DFT results

Q: What does LAK give for L12 AgPt3 [No. 221] (uniaxial strain ∥ [110]: -1%) (remark: doubtful)?
A: The average DOS within approximately ±0.2 eV of the Fermi level is 0.941 states/eV per atom.

Q: What does OFR2 give for rhombohedral ordered SnSi1.5Ge0.5C2 [No. 160] (at 6 gigapascals)?
A: The average DOS within approximately ±0.2 eV of the Fermi level is 0.112 states/eV per atom.

Task: estimate the MACE-MPA-0 (machine-learned potential) result for MgSc2HfO6 [R-3].
Answer: G_H 68.28 GPa, Hill-averaged Young's modulus 170.0 GPa, second-order elastic constant C11 320.7 GPa, second-order elastic constant C12 106.3 GPa, second-order elastic constant C13 36.64 GPa and second-order elastic constant C33 128.2 GPa

Task: estimate the GGA-PBEsol result for rhombohedral ordered Cd0.4Hg0.2Zn0.4S [No. 160] (remark: doubtful).
Answer: static dielectric constant ε_0 11.3

Q: What does r²SCAN give for orthorhombic ordered Cs0.5Li0.5AgBr2 [No. 23]?
A: The m_h* (harmonic average over directions) is 0.822 m₀ and the largest normal-mode wavenumber at the simulation cell's Brillouin-zone center is 297.6 1/cm.

Q: What does HSE give for Ti2TaCu3 [P2/m] (on the lattice of Ti2TaAl3)?
A: The average DOS within approximately ±0.2 eV of the Fermi level is 0.906 states/eV per atom.

Task: estimate the HSE result for rhombohedral Ca2I2Te [No. 166] (in the Sr2TeI2 lattice).
Answer: calculated VBM–CBM gap 3.64 eV

Q: What does r²SCAN give for monoclinic GeLi2S2Se2Zn [No. 5] (remark: doubtful)?
A: The conduction-band effective mass is 0.26 m₀.

Task: estimate the GGA-PBEsol result for Be3MgSeTe3 [R3m] (remark: without LO-TO splitting).
Answer: highest Γ-point phonon frequency 535 1/cm

When TiO2 (Pbca) is measured, the refractive index is 2.583 (brookite, single crystal, lower of two listed indices). When TiO2 (P42/mnm) is measured, the electronic permittivity is 6.34 (average over crystal directions).
Task: estimate the r²SCAN result for brookite TiO2 [Pbca].
Answer: lowest ω_opt(Γ) (< 0 if imaginary) 123.9 1/cm, orientationally averaged electronic relative permittivity ε_r,∞ 6.361 and static refractive index n(0) averaged over directions 2.522

Task: estimate the r²SCAN0+SOC result for trigonal O6PtSrW [No. 149].
Answer: calculated VBM–CBM gap 4.21 eV

Task: estimate the HSE result for cubic Cu4InSc [No. 216] (uniaxial strain ∥ [001]: +0.8%).
Answer: lowest ω_opt(Γ) (< 0 if imaginary) 100.2 1/cm